DFT (PBEsol) run on AlPt3 (Pm-3m), on the lattice of MnPt3 finished: elastic constant C44 = 131.1 GPa, Poisson's ratio (Hill average) = 0.314, longitudinal speed of sound in a polycrystal = 4.774 km/s, transverse speed of sound in a polycrystal = 2.485 km/s, elastic Debye temperature = 339.4 K
PET-MAD-S 1.6 (machine-learned potential) run on Pb₃STe₂ (I4/mmm) finished: elastic constant C44 = 9.77 GPa
PET-OMat-S+D3(BJ) (machine-learned potential) run on In₅BN₆ (P31m) finished: elastic constant C44 = 63.03 GPa
r2SCAN meta-GGA run on WPb₂ (P6₄22), lattice parameters set to WSn₂ values finished: elastic constant C44 = 55.82 GPa, Poisson's ratio (Hill average) = 0.336, longitudinal speed of sound in a polycrystal = 4.136 km/s, transverse speed of sound in a polycrystal = 2.058 km/s, elastic Debye temperature = 255.7 K
PET-OMat-S (machine-learned potential) run on La₂CoCuSb₄ (P4̄m2) finished: elastic constant C44 = 22.79 GPa
DFT (PBEsol) run on cuprite Cu₂O finished: elastic constant C44 = 3.23 GPa, Poisson's ratio (Hill average) = 0.482, longitudinal speed of sound in a polycrystal = 4.705 km/s, transverse speed of sound in a polycrystal = 0.869 km/s, elastic Debye temperature = 127.3 K [experimental value: C44 = 12.14 GPa (293 K, ultrasonic pulse echo), Poisson's ratio = 0.455 (Cu2O type, Hill average from single-crystal elastic constants, ultrasonic pulse), longitudinal speed of sound = 4.5 km/s (single crystal), Debye temperature = 188 K (cuprite, 298 K)]
r2SCAN meta-GGA run on Ge (I4/mmm) (remark: doubtful) finished: elastic constant C44 = 43.92 GPa, Poisson's ratio (Hill average) = 0.233, Vickers hardness (empirical estimate) = 6.367 GPa, longitudinal speed of sound in a polycrystal = 4.926 km/s, transverse speed of sound in a polycrystal = 2.908 km/s, elastic Debye temperature = 331.7 K [experimental value: Ge (Fd-3m): microindentation hardness = 7.644 GPa, transverse speed of sound = 3.26 km/s; Ge (cubic, Fd-3m): longitudinal speed of sound = 5.295 km/s (0 K); Ge (diamond, Fd-3m): Poisson's ratio = 0.27 (300 K); Ge (phase not stated): Debye temperature = 374 K (listed as high-temperature value)]
optB88-vdW run on La₂PN (P4/mmm) finished: elastic constant C44 = 45.68 GPa, Poisson's ratio (Hill average) = 0.233, longitudinal speed of sound in a polycrystal = 5.260 km/s, transverse speed of sound in a polycrystal = 3.105 km/s, elastic Debye temperature = 356.9 K
GFN1-xTB (tight binding) run on wurtzite BeTe (P6₃mc) finished: elastic constant C44 = 49.74 GPa
PET-OMAD-S (machine-learned potential) run on ferroelectric LiNbO₃ (R3c) finished: elastic constant C44 = 60.22 GPa, Poisson's ratio (Hill average) = 0.244, longitudinal speed of sound in a polycrystal = 6.572 km/s, transverse speed of sound in a polycrystal = 3.823 km/s, elastic Debye temperature = 576.3 K [experimental value: C44 = 60 GPa (trigonal, 298 K), Poisson's ratio = 0.25, longitudinal speed of sound = 6570 m/s, transverse speed of sound = 3.777 km/s (trigonal, single crystal, 293 K, Hill average of single-crystal constants, adiabatic, resonance), Debye temperature = 560 K (calorimetric, approximate; same value from elastic constants)]
MACE-MPA-0 (machine-learned potential) run on GdCo₂GeSi (I4mm) finished: elastic constant C44 = 88.91 GPa
DFT (PBE) run on B1 GeC finished: elastic constant C44 = 114.6 GPa
PET-OMat-S (machine-learned potential) run on NbCoAl2 (P4/mmm) finished: elastic constant C44 = 101.3 GPa, Poisson's ratio (Hill average) = 0.298, longitudinal speed of sound in a polycrystal = 6.572 km/s, transverse speed of sound in a polycrystal = 3.525 km/s, elastic Debye temperature = 479.7 K
MACE-MPA-0 (machine-learned potential) run on MoRu₂Co (P4/mmm) finished: elastic constant C44 = 169.9 GPa, Poisson's ratio (Hill average) = 0.293, longitudinal speed of sound in a polycrystal = 6.492 km/s, transverse speed of sound in a polycrystal = 3.513 km/s, elastic Debye temperature = 490.4 K
PET-MAD-S 1.6 (machine-learned potential) run on ZrMoN₂ (P6̄m2) finished: elastic constant C44 = 142.3 GPa, Poisson's ratio (Hill average) = 0.254, longitudinal speed of sound in a polycrystal = 7.312 km/s, transverse speed of sound in a polycrystal = 4.197 km/s, elastic Debye temperature = 627.1 K
r2SCAN meta-GGA run on B1 LaTe finished: elastic constant C44 = 9.70 GPa, Poisson's ratio (Hill average) = 0.323
RPBE run on Au finished: elastic constant C44 = 22.68 GPa, Poisson's ratio (Hill average) = 0.436, longitudinal speed of sound in a polycrystal = 2.842 km/s, transverse speed of sound in a polycrystal = 0.957 km/s, elastic Debye temperature = 122.6 K [experimental value: C44 = 43.6 GPa (single crystal, 298 K), Poisson's ratio = 0.412 (isotropic-solid value), longitudinal speed of sound = 3.355 km/s (cubic, 0 K), transverse speed of sound = 1.2 km/s (approximate), Debye temperature = 170 K (approximate)]
PET-OMAD-S (machine-learned potential) run on WTiRh₃Al₇ (P312) finished: elastic constant C44 = 55.36 GPa, Poisson's ratio (Hill average) = 0.316, longitudinal speed of sound in a polycrystal = 5.700 km/s, transverse speed of sound in a polycrystal = 2.955 km/s, elastic Debye temperature = 402.7 K
PET-MAD-S 1.6 (machine-learned potential) run on KAlF₄ (I4̄m2) finished: elastic constant C44 = 8.93 GPa, Poisson's ratio (Hill average) = 0.317, longitudinal speed of sound in a polycrystal = 4.010 km/s, transverse speed of sound in a polycrystal = 2.075 km/s, elastic Debye temperature = 278.8 K
DFT (PBEsol) run on SrHfSb₂Te₂ (P4mm) (remark: doubtful) finished: elastic constant C44 = 26.38 GPa, Poisson's ratio (Hill average) = 0.263, longitudinal speed of sound in a polycrystal = 3.670 km/s, transverse speed of sound in a polycrystal = 2.081 km/s, elastic Debye temperature = 227.9 K
PET-MAD-S 1.6 (machine-learned potential) run on ordered HgS₀.₅Se₀.₅ (P3m1) finished: elastic constant C44 = 11.81 GPa, Poisson's ratio (Hill average) = 0.371, longitudinal speed of sound in a polycrystal = 2.998 km/s, transverse speed of sound in a polycrystal = 1.357 km/s, elastic Debye temperature = 150.1 K
EAM (force field) run on Zr₄CoAg (I422) finished: elastic constant C44 = 38.32 GPa
PET-OMat-S (machine-learned potential) run on anti-Ruddlesden-Popper Ca₄P₂O, lattice parameters set to Ca₄As₂O values finished: elastic constant C44 = 38.56 GPa, Poisson's ratio (Hill average) = 0.190, longitudinal speed of sound in a polycrystal = 6.493 km/s, transverse speed of sound in a polycrystal = 4.018 km/s, elastic Debye temperature = 463.5 K
DFT (PBE) run on alpha-Mg₃Bi₂ (remark: doubtful) finished: elastic constant C44 = 10.42 GPa, Poisson's ratio (Hill average) = 0.341, longitudinal speed of sound in a polycrystal = 3.084 km/s, transverse speed of sound in a polycrystal = 1.515 km/s, elastic Debye temperature = 165.7 K [experimental value: longitudinal speed of sound = 3.12 km/s (polycrystal, resonant ultrasound spectroscopy), transverse speed of sound = 1.522 km/s (polycrystal, resonant ultrasound spectroscopy), Debye temperature = 175 K (single crystal, calorimetric, T^3 term of low-temperature heat capacity)]
Stillinger-Weber (force field) run on ordered ZnS₀.₅Te₀.₅ (P3m1) finished: elastic constant C44 = 28.08 GPa, Poisson's ratio (Hill average) = 0.330, longitudinal speed of sound in a polycrystal = 5.380 km/s, transverse speed of sound in a polycrystal = 2.710 km/s, elastic Debye temperature = 312.4 K
PET-OMat-S (machine-learned potential) run on Fe₃Pt₂Pd₃ (P4̄m2) finished: elastic constant C44 = 84.57 GPa
SevenNet-l3i5 (machine-learned potential) run on Li₁₆Sb₂N₈O (R3̄) finished: elastic constant C44 = 70.56 GPa, Poisson's ratio (Hill average) = 0.211, longitudinal speed of sound in a polycrystal = 7.393 km/s, transverse speed of sound in a polycrystal = 4.472 km/s, elastic Debye temperature = 683.6 K
PET-OMat-S (machine-learned potential) run on Fe₃Co₄Ni₂Ge₃ (P3̄m1) finished: elastic constant C44 = 26.95 GPa, Poisson's ratio (Hill average) = 0.420, longitudinal speed of sound in a polycrystal = 4.760 km/s, transverse speed of sound in a polycrystal = 1.769 km/s, elastic Debye temperature = 262.3 K
DFT-LDA run on ordered InP₀.₅As₀.₅ (P4̄m2) finished: elastic constant C44 = 40.82 GPa, Poisson's ratio (Hill average) = 0.295, Vickers hardness (empirical estimate) = 4.646 GPa, longitudinal speed of sound in a polycrystal = 4.438 km/s, transverse speed of sound in a polycrystal = 2.392 km/s, elastic Debye temperature = 268.7 K
SevenNet-l3i5+D3(BJ) (machine-learned potential) run on Li₂TaNbO₆ (R3̄) finished: elastic constant C44 = 90.79 GPa, Poisson's ratio (Hill average) = 0.257, longitudinal speed of sound in a polycrystal = 6.527 km/s, transverse speed of sound in a polycrystal = 3.734 km/s, elastic Debye temperature = 559.1 K
GFN1-xTB (tight binding) run on ordered In₀.₂Ga₀.₈P (I4̄m2) finished: elastic constant C44 = 47.43 GPa, Poisson's ratio (Hill average) = 0.276, Vickers hardness (empirical estimate) = 5.685 GPa, longitudinal speed of sound in a polycrystal = 5.544 km/s, transverse speed of sound in a polycrystal = 3.082 km/s, elastic Debye temperature = 359.4 K
DFT (PBEsol) run on Cu finished: elastic constant C44 = 93.80 GPa, Poisson's ratio (Hill average) = 0.340, longitudinal speed of sound in a polycrystal = 5.160 km/s, transverse speed of sound in a polycrystal = 2.538 km/s, elastic Debye temperature = 377.9 K [experimental value: C44 = 75.4 GPa (cubic, single crystal, 298 K), Poisson's ratio = 0.33 (fcc, polycrystal), longitudinal speed of sound = 5.01 km/s (298 K), transverse speed of sound = 2.26 km/s (polycrystal, 293 K), Debye temperature = 320 K (fcc, 298 K, calorimetric)]